First-principles data

formula & symmetry & system & theory & result & expt. \\
\hline
B$_6$OS$_6$ & P$\bar{3}$m1 & - & r²SCAN+rVV10 & theoretical density 2.58 g/cm³; formation energy with respect to competing phases 12 meV per atom; energy of cohesion 5.29 eV/atom & - \\
Pt$_2$Sb$_3$V & P1 & - & r²SCAN+rVV10 & largest site-resolved magnetic moment 1.86 μ_B; magnetization 0.00 T; abs((N_↑ − N_↓)/(N_↑ + N_↓)) at E$_F$ 5 % & - \\
Li$_4$NbO$_5$ & P1 & - & HSE06 & calculated E$_g$ 4.45 eV & - \\
Co$_3$VY & P3m1 & - & r2SCAN & calculated E$_g$ 0.00 eV & - \\
Co$_9$NbTa$_2$(0001) & R$\bar{3}$m & - & r2SCAN & specific surface energy 2.45 J/m² & - \\
Al$_3$C & P3 & - & r2SCAN & formation energy from the elements 0.00 eV/atom & - \\
BrSSc & Pmmn & - & r²SCAN+rVV10 & shear elastic modulus 22 GPa; Young modulus 52 GPa & - \\
La$_2$O$_6$W & Pbca & - & r²SCAN+rVV10 & cell volume per atom 13.8 Å³ per atom & La2O6W (Pmn21): volume 15.04 Å³/atom (298 K, diffraction) \\
BeH$_4$Mg & I4$_1$/a & - & HSE06 & calculated smallest direct band-gap energy E$_g$,dir 5.07 eV & - \\
B$_2$Ca$_7$ & Fmm2 & - & r2SCAN & formation energy from the elements -0.10 eV/atom & - \\
Br$_2$Ca$_3$Co$_2$O$_5$ & Imm2 & - & r²SCAN+U+rVV10 & bulk modulus B 51 GPa & - \\
GaO$_4$Zr & P2$_1$/c & - & r2SCAN & net magnetization 0.00 μ_B/atom & - \\
Pd5Te & P6322 & - & PBEsol & shear elastic modulus 29 GPa; Young modulus 81 GPa & - \\
MoAu5P4 & P21/m & no spin & r²SCAN+rVV10 & cell volume per atom 18.5 Å³ per atom & - \\
Ca$_3$Co$_3$Fe$_2$O$_{12}$ & Pm & - & r²SCAN+U & net magnetization 0.65 μ_B/atom & - \\
GaVO2 & R-3m & - & r2SCAN & cell volume per atom 11.2 Å³ per atom & - \\